Simulation summary

With PET-MAD-S 1.6 (machine-learned potential), we obtain for Sn<sub>2</sub>Hf<sub>2</sub>SeS<sub>7</sub> (P1) (under biaxial strain of +0.5% in the (001) plane) a volume of 21.0 Å³ per atom. Calculations on Al<sub>3</sub>ScO<sub>6</sub> (R3) with GGA-PBEsol yield an electron effective mass of 2.37 electron masses. Calculations on Al<sub>8</sub>Co<sub>3</sub>Ru<sub>5</sub> (Pmmm) with GGA-PBEsol yield a volume of 12.5 Å³ per atom. Calculations on WTeMo<sub>2</sub>O<sub>12</sub> (P4) (under biaxial strain of -0.75% in the (100) plane) with B3LYP yield a theoretical band gap of 2.22 eV. Calculations on SnSi<sub>3</sub>O<sub>8</sub> (P-4m2) with r²SCAN yield a density of 2.365 g/cm³, a mean distance to the nearest neighbour of 1.629 Å, a lattice constant a of 5.414 Å, a lattice constant c of 7.928 Å and a mean distance from the Sn site to its 4 nearest neighbours of 1.892 Å. With GGA-PBEsol, we obtain for Ag2I3 (R-3c) a formation energy of -0.30 eV per atom. Calculations on wurtzite HgS (keeping the CdS lattice) with CHGNet 0.3.0+D3(BJ) (machine-learned potential) (remark: without LO-TO splitting) yield a highest zone-center phonon of 293 cm⁻¹. Experiment gives unstrained HgS (P3121) a highest zone-centre phonon of 342 cm⁻¹ (Raman and infrared spectroscopy). Calculations on FeCo<sub>3</sub> (C2/m) (under biaxial strain of -2.4% in the (001) plane) with GGA-PBEsol yield a density of states within about 0.2 eV of the Fermi level of 1.029 states/eV per atom, a mean Fermi velocity of 2.876 10⁵ m/s, a spin polarisation near the Fermi level of -43.90 %, a largest spin moment on one atom of 2.373 μB and a mean in-plane stress, positive in tension of -9.133 GPa. Calculations on Pt with SevenNet-l3i5 (machine-learned potential) yield a shear modulus (Hill average) of 56.76 GPa, a Young's modulus (Hill average) of 158.2 GPa, an elastic constant C11 of 295.2 GPa, an elastic constant C12 of 224.1 GPa, an elastic constant C44 of 77.67 GPa and a Poisson's ratio (Hill average) of 0.394. In the lab, it shows a shear modulus of 61 GPa (fcc), a Young's modulus of 173 GPa (fcc, 293 K), a C11 of 347 GPa (fcc), a C12 of 254 GPa (extrapolated to 0 K), a C44 of 76.5 GPa (fcc) and a Poisson's ratio of 0.39 (fcc, 293 K). With GGA-PBEsol, we obtain for W<sub>2</sub>Ta<sub>2</sub>Ge<sub>3</sub>Si<sub>5</sub> (Pm) a formation energy of -0.34 eV per atom. With rev-vdW-DF2, we obtain for CsPbFBr2 (P4/mmm) (-2.25% uniaxial strain along [110]) a theoretical band gap of 1.88 eV. Calculations on GaAlP2 (P3m1) with GGA-PBEsol yield a volume of 20.3 Å³ per atom. With HSE, we obtain for C (Fd-3m) (+3% biaxial strain in the (001) plane, other dimensions held) a theoretical smallest direct gap of 6.317 eV. Experiment gives unstrained C (diamond, Fd-3m) a smallest direct gap of 7.3 eV (Γ25'v to Γ15c). Calculations on Al<sub>2</sub>GaInO<sub>6</sub> (R3) (+3% uniaxial deformation along [1-100]) with MACE-MPA-0 (machine-learned potential) yield an energy relative to the unstrained cell of 7.075 meV/atom and a uniaxial stress, positive in tension of 7.375 GPa. With GGA-PBE, we obtain for Al<sub>3</sub>Ga<sub>3</sub>Pd<sub>4</sub>La<sub>2</sub> (P6/mmm) a density of states within about 0.4 eV of the Fermi level of 0.442 states/eV per atom. With GGA-PBEsol, we obtain for PbSi<sub>5</sub>C<sub>6</sub> (Cm) an electron effective mass of 0.32 electron masses. With PBE+D3, we obtain for Ge<sub>2</sub>N<sub>2</sub>O (Cmc2<sub>1</sub>) (under biaxial strain of +1.5% in the (001) plane) (remark: doubtful) a hole mass (harmonic mean over directions) of 1.668 m_e. Calculations on CrH<sub>2</sub> (I4/mmm) with PET-OMat-S (machine-learned potential) yield a volume of 5.9 Å³ per atom. Calculations on AlCdS<sub>2</sub>Cl (P2/m) with SevenNet-l3i5 (machine-learned potential) yield a volume of 23.8 Å³ per atom. With GGA-PBEsol, we obtain for Sn<sub>2</sub>Cu<sub>3</sub>Ni<sub>3</sub> (R-3m) (at a pressure of 20 GPa) a density of states within about 0.2 eV of the Fermi level of 0.384 states/eV per atom. Calculations on Zn5S4Se (R3m) with GGA-PBEsol yield a theoretical band gap of 1.55 eV. Calculations on γ-TaNO with GGA-PBEsol (remark: doubtful) yield a hole mass (harmonic mean over directions) of 1.067 m_e. Calculations on ZrSi3O8 (C2) (at 9 GPa) with GGA-PBEsol (remark: doubtful) yield a hole mass (harmonic mean over directions) of 1.512 m_e. With PBE+D3, we obtain for Ga<sub>7</sub>InSe<sub>4</sub>S<sub>4</sub> (Cm) a theoretical smallest direct gap of 0.936 eV.